Computed values

Mn$_{2}$Tl$_{3}$V$_{3}$O$_{14}$ (space group P31m); r2SCAN meta-GGA; largest spin moment on one atom: 1.630 μB
PtNi$_{4}$CuAl$_{6}$ (space group Pm), +0.5% uniaxial strain along [010]; PET-OMat-S (machine-learned potential); volume: 12.7 Å³ per atom
c-boron phosphide; DFT (PBEsol); hole mass (harmonic mean over directions): 0.279 m_e
CoFe (space group R-3m); r2SCAN meta-GGA; density of states within about 0.2 eV of the Fermi level: 0.759 states/eV per atom; mean Fermi velocity: 3.608 10⁵ m/s; spin polarisation near the Fermi level: -67.17 %; largest spin moment on one atom: 2.744 μB; vs measured: CoFe (Pm-3m): ordered moment = 2.8 μB (for Fe, ordered alloy, approximate, neutron diffraction and magnetization)
LaPtSi (space group I4$_{1}$md); DFT (PBE); density of states within about 0.2 eV of the Fermi level: 0.652 states/eV per atom
wurtzite cadmium selenide; PET-OMAD-S+D3(BJ) (machine-learned potential); lowest optical phonon at the zone centre (negative if imaginary): 27.90 cm⁻¹
epsilon-InSe (space group P-6m2), -2% biaxial strain in the (0001) plane; PBE+D3(BJ); strain normal to the (0001) plane: 1.462 %
Mn$_{3}$Ir (space group P6$_{3}$/mmc), +3.6% shear strain between [1-100] and [0001]; DFT (PBE); mean distance to the nearest neighbour: 2.444 Å; shortest distance from Ir to its first shell of neighbours: 2.530 Å; longest distance from Ir to its first shell of neighbours: 2.607 Å
TaW$_{2}$N$_{3}$ (space group Amm2); DFT (PBEsol); longest distance from Ta to its first shell of neighbours: 2.209 Å
Mn$_{2}$PtNi$_{5}$ (space group P4/mmm), -3% uniaxial strain along [100]; DFT (PBEsol); density of states within about 0.2 eV of the Fermi level: 1.079 states/eV per atom; spin polarisation near the Fermi level: 12.48 %; largest spin moment on one atom: 3.210 μB; energy relative to the unstrained cell: 5.612 meV/atom; uniaxial stress, positive in tension: -5.037 GPa
HfN (hafnium nitride) (space group P6$_{3}$/mmc), started as NiAs type; DFT (PBEsol); volume: 11.8 Å³ per atom; vs measured: HfN (Fm-3m): volume = 11.53 Å³/atom (diffraction)
Cd$_{2}$Sb$_{2}$Te$_{5}$ (space group P$\bar{3}$m1), +0.75% uniaxial strain along [11-20]; PBE+D3(BJ) (remark: doubtful); lattice constant c: 16.58 Å
ZrAu2 (space group I4/mmm); DFT-LDA; density of states within about 0.2 eV of the Fermi level: 0.586 states/eV per atom; mean Fermi velocity: 2.504 10⁵ m/s
NaTaO$_{3}$ (sodium tantalate) (space group Amm2); DFT-LDA; volume: 12.0 Å³ per atom; vs measured: NaTaO3 (Pnma): volume = 12.54 Å³/atom (diffraction)
Si8CGe7 (space group C2), +1.5% biaxial strain in the (001) plane, other dimensions held; DFT-LDA; hole mass (harmonic mean over directions): 0.192 m_e
W$_{2}$MoReSe$_{8}$ (space group Pm); DFT-LDA; density of states within about 0.4 eV of the Fermi level: 0.320 states/eV per atom
RhCu$_{3}$Al$_{8}$ (space group C2), +2.4% biaxial strain in the (001) plane, other dimensions held; optB88-vdW; density of states within about 0.4 eV of the Fermi level: 0.373 states/eV per atom
SnTi$_{3}$O$_{8}$ (space group P3m1); HSEsol; calculated smallest direct gap: 4.954 eV
IrCu (space group P6$_{3}$/mmc); SevenNet-l3i5 (machine-learned potential); bulk modulus: 237 GPa
InAlP2 (space group P-6m2); RPBE; elastic Debye temperature: 279.9 K
4H-silicon carbide, started as P63mc (form 1); DFT (PBEsol); calculated smallest direct gap: 3.234 eV; vs measured: SiC (cubic, F-43m): smallest direct gap = 6.0 eV (300 K)
Ga$_{2}$AlN$_{3}$ (space group P3m1), -1% uniaxial strain along [11-20]; DFT (PBEsol); lattice constant a: 3.158 Å; lattice constant c: 15.39 Å; density: 5.242 g/cm³; mean distance to the nearest neighbour: 1.916 Å; shortest distance from Al to its first shell of neighbours: 1.896 Å; longest distance from Al to its first shell of neighbours: 1.913 Å
YAlN$_{2}$ (space group P4/mmm); PW91; hole mass (harmonic mean over directions): 0.236 m_e
Mn3Fe3Ge2 (space group P-6m2), -1.5% uniaxial strain along [0001]; CHGNet 0.3.0 (machine-learned potential); volume: 12.0 Å³ per atom
Li$_{6}$MgCl$_{8}$ (space group Fm$\bar{3}$m); DFT-LDA; lattice constant a: 9.989 Å; density: 2.330 g/cm³; mean distance to the nearest neighbour: 2.476 Å; shortest distance from Mg to its first shell of neighbours: 2.451 Å; longest distance from Mg to its first shell of neighbours: 2.451 Å
Hg$_{6}$Si$_{2}$O$_{7}$ (space group C2/m), +2% biaxial strain in the (010) plane; HSE06@PBE; calculated band gap: 1.76 eV
anatase-type zirconia; HSE03; calculated smallest direct gap: 5.555 eV; vs measured: ZrO2 (monoclinic, P21/c): smallest direct gap = 5.3 eV (electron energy loss spectroscopy)
Na$_{3}$LiZn$_{2}$S$_{4}$ (space group Imm2), at 20 GPa; DFT (PBEsol); volume: 14.5 Å³ per atom
ReMo2NbS8 (space group Imm2, No. 44); PBE+D3(BJ); formation energy: -1.01 eV per atom
BC2N (space group P2221), -0.8% biaxial strain in the (010) plane; DFT (PBE); energy relative to the unstrained cell: 2.304 meV/atom; mean in-plane stress, positive in tension: -7.834 GPa
Al$_{8}$AsPSb$_{6}$ (space group Amm2); DFT (PBEsol) (remark: doubtful); hole mass (harmonic mean over directions): 0.334 m_e
KBe$_{2}$BO$_{3}$F$_{2}$ (space group R$\bar{3}$c), -1.2% uniaxial strain along [0001]; PET-OMat-S (machine-learned potential); volume: 12.3 Å³ per atom; vs measured: unstrained KBe2BO3F2 (R-3c): volume = 11.75 Å³/atom (291 K, diffraction)